Task: estimate the r2SCAN+D4 result for Ac₂MgO₄ [I4/mmm, No. 139].
Answer: electron effective mass m* 0.49 mₑ

In the lab, WS2 (monolayer, P63/mmc) shows an optical gap of 2.0 eV (monolayer, film, photoluminescence).
Q: What does DFT (LDA) give for a 2D form of 2H-WS₂ (layer count 2)?
A: The theoretical bandgap is 1.42 eV.

Q: What does DFT-PBEsol give for a (001)-oriented surface of Ni₂Cr [I4/mmm, No. 139] (5.3 Å thick film)?
A: The density of states within about 0.2 eV of the Fermi energy is 1.331 states/eV per atom.

Q: What does PET-OMAD-S (machine-learned potential) give for AgCu₂LiCl₄ [I4̄, No. 82]?
A: The cell volume per atom is 20.4 Å3/atom.